Calculated properties

[PBEsol] CdPbSnSe3 in P3m1: shear modulus (Hill average) = 24.12 GPa, Young's modulus (Hill average) = 63.80 GPa, elastic constant C11 = 91.70 GPa, elastic constant C12 = 43.25 GPa, elastic constant C13 = 47.39 GPa, elastic constant C33 = 80.54 GPa
[PBEsol] GaBP2 in R3m, +3.6% shear strain between [0001] and [1-100]: shear modulus (Hill average) = 77.84 GPa, Young's modulus (Hill average) = 189.2 GPa, energy relative to the unstrained cell = 4.521 meV/atom, shear stress = 2.545 GPa, Poisson's ratio (Hill average) = 0.215, longitudinal speed of sound in a polycrystal = 7.524 km/s
[PBEsol] cubic boron monoarsenide in F-43m, external pressure of 3 GPa: shear modulus (Hill average) = 131.8 GPa, Young's modulus (Hill average) = 307.2 GPa, elastic constant C11 = 291.6 GPa, elastic constant C12 = 83.88 GPa, elastic constant C44 = 154.6 GPa [observed: BAs (F-43m) at ambient pressure: C44 = 173 GPa (single crystal, 295 K, picosecond interferometry); BAs (cubic, F-43m) at ambient pressure: Young's modulus = 388 GPa (single crystal), C11 = 285 GPa (single crystal, 298 K), C12 = 79.5 GPa (single crystal, 298 K); BAs (zinc blende, F-43m) at ambient pressure: shear modulus = 128 GPa (single crystal, from measured elastic constants)]
[PET-OMAD-S (machine-learned potential)] ScNi in Pm-3m: shear modulus (Hill average) = 46.70 GPa, Young's modulus (Hill average) = 122.8 GPa, elastic constant C11 = 160.4 GPa, elastic constant C12 = 85.93 GPa, elastic constant C44 = 54.32 GPa, Poisson's ratio (Hill average) = 0.315
[PBEsol] rutile SnO2 in P42/mnm, started as rutile: shear modulus (Hill average) = 87.78 GPa, Young's modulus (Hill average) = 228.3 GPa, elastic constant C11 = 228.7 GPa, elastic constant C12 = 161.2 GPa, elastic constant C13 = 142.8 GPa [observed: shear modulus = 101.8 GPa (cassiterite (rutile structure), 298 K, isotropic average), Young's modulus = 263 GPa (298 K), C11 = 262 GPa (single crystal, ultrasonic pulse superposition), C12 = 177.2 GPa (single crystal), C13 = 155.5 GPa (cassiterite (rutile structure), 298 K)]
[PET-OMAD-S (machine-learned potential)] LaYRu6B4 in P6/mmm: shear modulus (Hill average) = 85.27 GPa, Young's modulus (Hill average) = 226.2 GPa, elastic constant C11 = 325.1 GPa, elastic constant C12 = 192.6 GPa, elastic constant C13 = 140.9 GPa, elastic constant C33 = 352.2 GPa
[PET-MAD-S 1.6 (machine-learned potential)] CdMg2Bi2 in P-3m1: shear modulus (Hill average) = 6.87 GPa, Young's modulus (Hill average) = 19.55 GPa, elastic constant C11 = 58.88 GPa, elastic constant C12 = 43.56 GPa, elastic constant C13 = 26.26 GPa, elastic constant C33 = 69.67 GPa
[PET-MAD-S 1.6 (machine-learned potential)] ZrWN in P4/nmm: shear modulus (Hill average) = 70.99 GPa, Young's modulus (Hill average) = 187.9 GPa, elastic constant C11 = 293.3 GPa, elastic constant C12 = 195.6 GPa, elastic constant C13 = 109.2 GPa, elastic constant C33 = 229.6 GPa
[MACE-MPA-0 (machine-learned potential)] TiTaAl2 in P4/mmm: shear modulus (Hill average) = 65.37 GPa, Young's modulus (Hill average) = 171.6 GPa, elastic constant C11 = 285.3 GPa, elastic constant C12 = 73.42 GPa, elastic constant C13 = 113.7 GPa, elastic constant C33 = 204.3 GPa
[LDA] rock-salt PbTe in Fm-3m: shear modulus (Hill average) = 29.37 GPa, Young's modulus (Hill average) = 73.37 GPa, elastic constant C11 = 137.5 GPa, elastic constant C12 = 4.37 GPa, elastic constant C44 = 15.74 GPa [observed: shear modulus = 21.1 GPa (300 K, from measured sound speeds, ultrasonic pulse-echo), Young's modulus = 56.9 GPa, C11 = 107.2 GPa (single crystal, 298 K, adiabatic), C12 = 7.7 GPa (300 K), C44 = 13.43 GPa (single crystal, 303.2 K)]
[PBEsol] hexagonal lanthanum sesquioxide: shear modulus (Hill average) = 43.86 GPa, Young's modulus (Hill average) = 117.7 GPa, elastic constant C11 = 216.2 GPa, elastic constant C12 = 130.9 GPa, elastic constant C13 = 86.58 GPa
[PBEsol] Zn4SeS3 in P-43m: shear modulus (Hill average) = 33.25 GPa, Young's modulus (Hill average) = 86.96 GPa, highest zone-centre vibration of the computed cell = 310.1 cm⁻¹, energy of mixing from ZnSe and ZnS in the F-43m structure = 7.680 meV/atom, Poisson's ratio (Hill average) = 0.307, longitudinal speed of sound in a polycrystal = 5.137 km/s
[PET-OMAD-S (machine-learned potential)] Ca2N (calcium subnitride) in R-3m: shear modulus (Hill average) = 12.26 GPa, Young's modulus (Hill average) = 30.14 GPa, elastic constant C11 = 100.8 GPa, elastic constant C12 = 26.45 GPa, elastic constant C13 = -0.83 GPa, elastic constant C33 = 9.58 GPa
[PET-OMat-S (machine-learned potential)] Zr3CN in R3m (remark: doubtful: the cell is unstable against strain in DFT): shear modulus (Hill average) = 88.28 GPa, Young's modulus (Hill average) = 224.2 GPa, elastic constant C11 = 327.0 GPa, elastic constant C12 = 86.88 GPa, elastic constant C13 = 80.91 GPa, elastic constant C33 = 308.5 GPa
[PBEsol] NaYSe2 in R-3m: shear modulus (Hill average) = 26.49 GPa, Young's modulus (Hill average) = 65.50 GPa, elastic constant C11 = 91.87 GPa, elastic constant C12 = 24.33 GPa, elastic constant C13 = 22.66 GPa
[PET-OMAD-S (machine-learned potential)] IrAgCu2 in P3m1: shear modulus (Hill average) = 63.63 GPa, Young's modulus (Hill average) = 171.1 GPa, elastic constant C11 = 310.5 GPa, elastic constant C12 = 167.8 GPa, elastic constant C13 = 108.3 GPa, elastic constant C33 = 275.3 GPa